{"compound": "tetragonal Sc5Ag4Tl", "space_group": "No. 123", "method": "r2SCAN meta-GGA", "computed electronic band gap [eV]": 0.00}
{"compound": "CrSnO4", "space_group": "I-4m2", "system": "(100) surface, 7.6 Å film", "method": "HSE06 hybrid DFT", "computed electronic band gap [eV]": 2.19}
{"compound": "orthorhombic Rb2PbO3", "space_group": "No. 62", "method": "SCAN", "computed electronic band gap [eV]": 1.86}
{"compound": "orthorhombic Zn2ZrGe2(001)", "space_group": "No. 63", "system": "7.6 Å thick", "method": "HISS", "computed electronic band gap [eV]": 0.00}
{"compound": "Hf2Pt3", "space_group": "I4/mmm", "system": "(001) surface, 21.8 Å film", "method": "HSE06 hybrid DFT", "computed electronic band gap [eV]": 0.00}
{"compound": "orthorhombic Pt5NiGeSi2(010)", "space_group": "No. 38", "system": "5.8 Å thick", "method": "r2SCAN meta-GGA", "computed electronic band gap [eV]": 0.00}
{"compound": "cubic Ca6Mg2O(111)", "space_group": "No. 225", "system": "11.7 Å thick", "method": "HSE06 hybrid DFT", "computed electronic band gap [eV]": 0.00}
{"compound": "monoclinic Mg2CdZn5O8", "space_group": "No. 6", "method": "GGA-PBEsol", "computed electronic band gap [eV]": 0.74}
{"compound": "tetragonal RbCaCl3 (rubidium calcium chloride)", "space_group": "No. 127", "system": "(100)-oriented surface, 11.1 Å thick", "method": "r2SCAN+D4", "computed electronic band gap [eV]": 5.54}
{"compound": "hexagonal HfTe(11-20)", "space_group": "No. 187", "system": "7.4 Å thick", "method": "HSEsol", "remark": "doubtful: the gap is so narrow that the bands may be crossed or inverted", "computed electronic band gap [eV]": 0.11}
{"compound": "triclinic BeSn2ZnTe4", "space_group": "No. 2", "method": "vdW-DF2", "computed electronic band gap [eV]": 0.00}
{"compound": "orthorhombic perovskite bismuth indate(100)", "space_group": "No. 33", "system": "8.9 Å thick", "method": "GGA-PBEsol", "computed electronic band gap [eV]": 2.18}
{"compound": "tetragonal HfZrAg(100)", "space_group": "No. 129", "system": "6.2 Å thick", "method": "HSE12", "computed electronic band gap [eV]": 0.00}
{"compound": "monoclinic Ca2PtAu", "space_group": "No. 11", "method": "HISS", "computed electronic band gap [eV]": 0.00}
{"compound": "orthorhombic Sr2CdPAs", "space_group": "No. 36", "method": "HSEsol", "computed electronic band gap [eV]": 1.25}
{"compound": "tetragonal ScZrTi2P2", "space_group": "No. 107", "method": "HSE06 hybrid DFT", "computed electronic band gap [eV]": 0.00}
{"compound": "triclinic HfZr3Ti2S4Se8", "space_group": "No. 1", "method": "r2SCAN+D3(BJ)", "computed electronic band gap [eV]": 0.37}
{"compound": "delta-Ni2Al3", "method": "HSE06 hybrid DFT", "computed electronic band gap [eV]": 0.00}
{"compound": "monoclinic InAl3As3Sb", "space_group": "No. 8", "method": "r2SCAN+D3(BJ)", "computed electronic band gap [eV]": 1.22}
{"compound": "orthorhombic FeCo10Ni", "space_group": "No. 25", "method": "HSEsol", "computed electronic band gap [eV]": 0.00}
{"compound": "trigonal CsCaSbCl6(11-20)", "space_group": "No. 149", "system": "10.5 Å thick", "method": "r2SCAN meta-GGA", "computed electronic band gap [eV]": 3.51}
{"compound": "tetragonal BaAu2BiSb(100)", "space_group": "No. 129", "system": "9.9 Å thick", "method": "SOGGA", "computed electronic band gap [eV]": 0.00}
{"compound": "monoclinic NdO2 (neodymium dioxide)", "space_group": "No. 12", "method": "HISS", "computed electronic band gap [eV]": 5.91}
{"compound": "monoclinic Li3Ba2NbN4", "space_group": "No. 15", "method": "MS0", "computed electronic band gap [eV]": 2.85}
{"compound": "trigonal V3CoNi2Si3(11-20)", "space_group": "No. 156", "system": "5.6 Å thick", "method": "HSE06 hybrid DFT", "computed electronic band gap [eV]": 0.00}
{"compound": "niobium gallium carbide MAX phase", "method": "optPBE-vdW", "computed electronic band gap [eV]": 0.00}
{"compound": "Sr5Ta4O15", "space_group": "P-3m1", "method": "HSE06 hybrid DFT", "computed electronic band gap [eV]": 4.51, "experiment": "band gap 4.75 eV (powder)"}
{"compound": "cubic K3WS4", "space_group": "No. 217", "method": "HSE06 hybrid DFT", "computed electronic band gap [eV]": 0.00}
{"compound": "monoclinic TaW2S6", "space_group": "No. 8", "system": "two-dimensional crystal, 1 monolayer", "method": "HSE06+D3(BJ)", "computed electronic band gap [eV]": 0.00}
{"compound": "tetragonal ordered In0.5Al0.5S", "space_group": "No. 140", "method": "DFT-LDA", "computed electronic band gap [eV]": 0.00}
{"compound": "monoclinic Y3Sc7(010)", "space_group": "No. 12", "system": "7.0 Å thick", "method": "HISS", "computed electronic band gap [eV]": 0.00}
{"compound": "tetragonal Ru4RhAl5(110)", "space_group": "No. 83", "system": "9.4 Å thick", "method": "HISS", "computed electronic band gap [eV]": 0.00}